VPd2Al (space group Fm-3m) was studied in AM05 (remark: not the ground state), where its lowest q = 0 optical phonon frequency ν_opt (minus sign if imaginary) equals 107.2 1/cm.
Within PBEsol, monoclinic Al5GaP5As (space group Cm, No. 8) (under biaxial strain of +2% in the (001) plane) is found to have a calculated band gap of 1.28 eV.
orthorhombic ZnSrBaF6 (space group Imm2, No. 44) was studied in PET-MAD-S 1.6 (machine-learned potential), where its E_f equals -3.55 eV per atom.
Within mBEEF, hexagonal ordered Sn0.5Ge0.5 (space group P6_3mc, No. 186) (+0.5% uniaxial deformation along [0001]) is found to have a density of states within about 0.2 eV of the Fermi energy of 0.023 states/eV per atom.
cubic Li9NTe3 (space group Pm-3m, No. 221) was studied in r²SCAN, where its reciprocal of the direction-averaged inverse hole effective mass equals 0.548 m0.
Within PET-OMat-S+D3(BJ) (machine-learned potential), monoclinic ordered Hg0.5Cd0.5Te (space group Cm, No. 8) (remark: without LO-TO splitting) is found to have a highest phonon wavenumber at q = 0 (without LO–TO splitting) of 149 1/cm.
trigonal AlAgS2 (space group P3m1, No. 156) (under biaxial strain of -2.4% in the (11-20) plane) was studied in WC, where its strain energy equals 11.98 meV atom⁻¹ and its mean in-plane stress (negative in compression) equals -4.416 GPa.
trigonal Bi2TiZr3As2 (space group P3m1, No. 156) was studied in LDA, where its E_f equals -0.87 eV per atom.
Within PBEsol, orthorhombic SnZnAuTi (space group Pmmm, No. 47) is found to have a volume of 17.1 A^3/atom.
trigonal HgSnS2 (space group P3m1, No. 156) was studied in r²SCAN+SOC (remark: doubtful: it relaxed to a cell whose proportions differ from the given one's by over 8%), where its E_f equals -0.33 eV per atom.
rhombohedral Sb4Se3 (space group R-3m, No. 166) was studied in r²SCAN+D3(BJ) (remark: without LO-TO splitting), where its highest phonon wavenumber at q = 0 (without LO–TO splitting) equals 198 1/cm.
Within HSE06, monoclinic Ga2In2PSb3 (space group Cm, No. 8) (pressurized to 3 GPa) is found to have a calculated band gap of 0.92 eV.
TaIr (space group I41/amd) was studied in HSE06, where its lowest q = 0 optical phonon frequency ν_opt (minus sign if imaginary) equals 111.3 1/cm.
triclinic GaLuZnSe2STe (space group P1, No. 1) was studied in PBEsol, where its effective mass of electrons equals 0.48 m0.
Within revTPSS, bcc Mo is found to have a volume of 15.5 A^3/atom. When it is measured, the volume is 15.57 Å³/atom (diffraction).
trigonal Sn2ZrS3Se3 (space group P3m1, No. 156) (under biaxial strain of +1% in the (0001) plane) was studied in r²SCAN+D3(BJ)-ATM, where its strain energy equals 2.250 meV atom⁻¹ and its mean in-plane stress (negative in compression) equals 1.429 GPa.